DFT results

Formula	Method	V/N [Å3/atom]	lab value
zinc-blende ZnTe	PBEsol	29	volume 28.22 Å³/atom (diffraction)